orthorhombic BiCu3O8Se2Cl (Pmmn)
functional: r²SCAN0
lattice parameter a: 6.310 Å
length of lattice vector b: 9.607 Å
c: 7.266 Å
measured: a = 6.354, b = 9.63, c = 7.22 Å (diffraction, on the paper's own axes)

cubic La3Te4 (I-43d)
functional: PBE+D3
lattice parameter a: 9.548 Å
measured: a = 9.634 Å (Th3P4 type)

LiMgPO4 (Pnma)
functional: r²SCAN+D3
lattice parameter a: 10.059 Å
length of lattice vector b: 5.857 Å
c: 4.655 Å
measured: a = 10.147, b = 5.909, c = 4.692 Å (diffraction, on the paper's own axes)

SnNiZr half-Heusler
functional: OFR2
lattice parameter a: 6.090 Å
measured: a = 6.115 Å (powder X-ray diffraction)

CrCl3 (C2/m)
functional: BLYP
remark: it relaxed far from the starting structure
lattice parameter a: 6.193 Å
length of lattice vector b: 10.727 Å
c: 10.755 Å
angle between the a and c axes: 100.60 °
measured: a = 5.96, b = 10.319, c = 6.116 Å (monoclinic, powder, 293 K, neutron diffraction, on the paper's own axes)

cubic VTl3S4 (I-43m)
functional: PBE+U
lattice parameter a: 7.689 Å
measured: a = 7.497 Å (cubic)

PbO (P4/nmm)
functional: HSE
lattice parameter a: 3.980 Å
c: 5.628 Å
measured: a = 3.97 Å (tP4)

AlB2-type CrB2
functional: HSE06+D3
lattice parameter a: 2.956 Å
c: 3.040 Å
measured: a = 2.969 Å (hexagonal)

MgO (Fm-3m)
functional: GGA-PBEsol
lattice parameter a: 4.214 Å
measured: a = 4.21 Å (powder, X-ray diffraction)

cubic Ta2Sn2O7 (Fd-3m)
functional: PBE+D3
lattice parameter a: 10.660 Å
measured: a = 10.48 Å (diffraction)

rock-salt YbSe (Fm-3m)
functional: rVV10
lattice parameter a: 5.873 Å
measured: a = 5.93 Å

monoclinic CePO4
functional: optB88-vdW
lattice parameter a: 6.502 Å
length of lattice vector b: 7.053 Å
c: 8.244 Å
angle between the a and c axes: 126.40 °
measured: b = 7.016 Å (diffraction, on the paper's own axes)

galena (PbS) (Fm-3m)
functional: GGA-PBEsol
lattice parameter a: 5.897 Å
measured: a = 5.936 Å (galena)

PbCrO4 (P21/c)
functional: rVV10
lattice parameter a: 6.876 Å
length of lattice vector b: 7.489 Å
c: 8.791 Å
angle between the a and c axes: 127.37 °
measured: b = 7.41, c = 6.779 Å (monazite-type monoclinic, 300 K, P21/n setting, powder XRD, on the paper's own axes)

AlNb4C3 MAX phase
functional: vdW-DF3-opt2
lattice parameter a: 3.136 Å
c: 24.211 Å
measured: a = 3.13, c = 24.12 Å

B2 NiTi (Pm-3m)
functional: r²SCAN
lattice parameter a: 2.995 Å
measured: a = 3.015 Å

hexagonal Pd2Ge (P-62m)
functional: revTPSS
lattice parameter a: 6.795 Å
c: 3.292 Å
measured: a = 6.712, c = 3.408 Å (Fe2P type)

cubic Pt3Ho (Pm-3m)
functional: AM05
lattice parameter a: 4.039 Å
measured: a = 4.058 Å (ordered Cu3Au type)

tetragonal SnVRh2 (I4/mmm)
functional: optB88-vdW
lattice parameter a: 4.078 Å
c: 7.391 Å
measured: a = 4.062, c = 7.291 Å (diffraction)

CsCl-type GaRu
functional: r²SCAN+D4
lattice parameter a: 2.990 Å
measured: a = 3.01 Å (diffraction)

3C-SiC (F-43m)
functional: HSE
lattice parameter a: 4.349 Å
measured: a = 4.348 Å (β (sphalerite), 298 K)

tetragonal NbTbBa2O6 (I4/m)
functional: r²SCAN+D3
lattice parameter a: 5.955 Å
c: 8.500 Å
measured: a = 5.984, c = 8.482 Å (diffraction)

hydroxyl topaz (Al2SiO6H2) (Pnma)
functional: revPBE
lattice parameter a: 9.097 Å
length of lattice vector b: 8.713 Å
c: 4.757 Å

MoB-type WB
functional: SCAN
lattice parameter a: 3.115 Å
c: 16.857 Å
measured: a = 3.1, c = 17 Å (tetragonal)

antifluorite Li2Te
functional: HSEsol
lattice parameter a: 6.443 Å
measured: a = 6.52 Å (anti-fluorite, 298 K)

Ba2InSbSe5 (Cmc21)
functional: AM05
lattice parameter a: 4.287 Å
length of lattice vector b: 19.031 Å
c: 13.099 Å
measured: a = 4.305, b = 18.968, c = 13.034 Å (153 K, diffraction, on the paper's own axes)

tetragonal CuLaOSe (P4/nmm)
functional: vdW-DF3-opt2
lattice parameter a: 4.049 Å
c: 8.688 Å
measured: a = 4.066, c = 8.812 Å

orthorhombic MoI2 (Cmce)
functional: revTPSS
remark: it relaxed far from the starting structure
lattice parameter a: 17.403 Å
length of lattice vector b: 12.784 Å
c: 12.772 Å
measured: a = 15.803, b = 12.562, c = 12.562 Å (diffraction, on the paper's own axes)

ilmenite NiTiO3 (R-3)
functional: r²SCAN+rVV10
lattice parameter a: 5.014 Å
c: 13.667 Å
measured: a = 5.031, c = 13.788 Å (ilmenite, 298 K)

K3Cu3Th2S7 (Cmcm)
functional: GGA-PBEsol
lattice parameter a: 4.005 Å
length of lattice vector b: 14.057 Å
c: 24.358 Å

rhombohedral FeCuO2
functional: r²SCAN
lattice parameter a: 3.030 Å
c: 17.083 Å
measured: a = 3.02, c = 17.1 Å (delafossite, X-ray diffraction)

rock-salt BaS (Fm-3m)
functional: r²SCAN
lattice parameter a: 6.427 Å
measured: a = 6.386 Å (powder, XRD)